First-principles data

SrIrCuZn in R3m, -1.5% uniaxial strain along [1-100] by PBEsol+SOC → density of states within about 0.2 eV of the Fermi level 0.445 states/eV per atom, mean Fermi velocity 4.448 10⁵ m/s
PbCd3Se2Te2 in Cm by LDA → volume 25.4 Å³/atom
RbBeP in P-6m2 by HSE06 → volume 22.3 Å³/atom
NbPt2 in Immm, +1.6% biaxial strain in the (001) plane by PET-MAD-S 1.6 (machine-learned potential) → lowest optical phonon at the zone centre (negative if imaginary) 94.20 cm⁻¹
NaH2N in P-421m, -1% biaxial strain in the (001) plane by rVV10 → volume 9.7 Å³/atom [experiment: unstrained NaH2N (Fddd): volume = 11.79 Å³/atom (diffraction)]
BaSbH in R3m by PET-MAD-S 1.6 (machine-learned potential) → elastic constant C44 24.33 GPa, Poisson's ratio (Hill average) 0.262, longitudinal speed of sound in a polycrystal 3.178 km/s, transverse speed of sound in a polycrystal 1.804 km/s, elastic Debye temperature 191.6 K
aluminum boride (AlB) in R-3m by r2SCAN → elastic constant C13 53.18 GPa, elastic constant C33 260.4 GPa, elastic constant C44 51.38 GPa, Poisson's ratio (Hill average) 0.233, longitudinal speed of sound in a polycrystal 9.674 km/s, transverse speed of sound in a polycrystal 5.705 km/s
barium iridium palladium oxide (BaIrPdO6) in P312, ε_biax = -0.8% in the (0001) plane by MS1 → volume 15.2 Å³/atom
GaCuSTe in I212121 by r2SCAN → density 5.348 g/cm³, mean distance to the nearest neighbour 2.397 Å, lattice constant a 5.654 Å, lattice constant b 5.713 Å, lattice constant c 11.26 Å, mean distance from the Cu site to its 4 nearest neighbours 2.450 Å
tungsten titanium silicide (WTiSi2) in P21/m by PBEsol (remark: without LO-TO splitting) → highest zone-center phonon 453 cm-1
RhGeO4 in Cmmm, +2% [010] uniaxial strain, lateral dimensions fixed by PBEsol+DMFT → largest lasting moment of a d shell in the paramagnet 0.410 μB, largest instantaneous moment of a d shell 1.360 μB, mass enhancement of the quasiparticles 1.550
In6AsPS4 in C2/m by SOGGA11 → volume 21.8 Å³/atom
Cd4HgSTe4 in R3m by Stillinger-Weber (force field) (remark: without LO-TO splitting) → highest zone-center phonon 331 cm-1
Bi3SbSe4Te2 in Cm by r2SCAN+D3(BJ) → volume 30.4 Å³/atom
sodium lead bromide (Na2PbBr4) in Cmmm by PBEsol → bulk modulus 13 GPa
LuZrSbO6 in P312 by PBEsol (remark: doubtful) → hole mass (harmonic mean over directions) 2.163 m_e
Sc-Ga compound ScGa2 in P21/m by HSE06 → theoretical band gap 0.00 eV
Na-In compound NaIn3 in I4/mmm by AM05 → density of states within about 0.2 eV of the Fermi level 0.430 states/eV per atom, mean Fermi velocity 10.15 10⁵ m/s
PtPdMg2Sr2Si4 in C222, ε_biax = +1.5% in the (100) plane by LDA → density of states within about 0.2 eV of the Fermi level 0.314 states/eV per atom, energy relative to the unstrained cell 4.842 meV/atom, mean in-plane stress, positive in tension 2.737 GPa
yttrium carbide (Y3C) in R-3c, constrained to the Y3O lattice by r2SCAN+SOC → density of states within about 0.2 eV of the Fermi level 1.270 states/eV per atom
Hg7Se6Te in R3m by HSE06 → theoretical band gap 0.00 eV
Al3In3N5As in P3m1 by BEEF-vdW (remark: doubtful: it includes the strain energy of another functional's geometry) → formation energy -0.40 eV/atom
GaInNSb in P21/m by PBEsol → density 7.035 g/cm³, mean distance to the nearest neighbour 2.178 Å, lattice constant a 3.276 Å, lattice constant b 5.212 Å, lattice constant c 8.998 Å, β of the conventional cell 100.1 °
Si2CSn in Fmm2, ε_biax = +1.5% in the (010) plane by HISS → volume 18.6 Å³/atom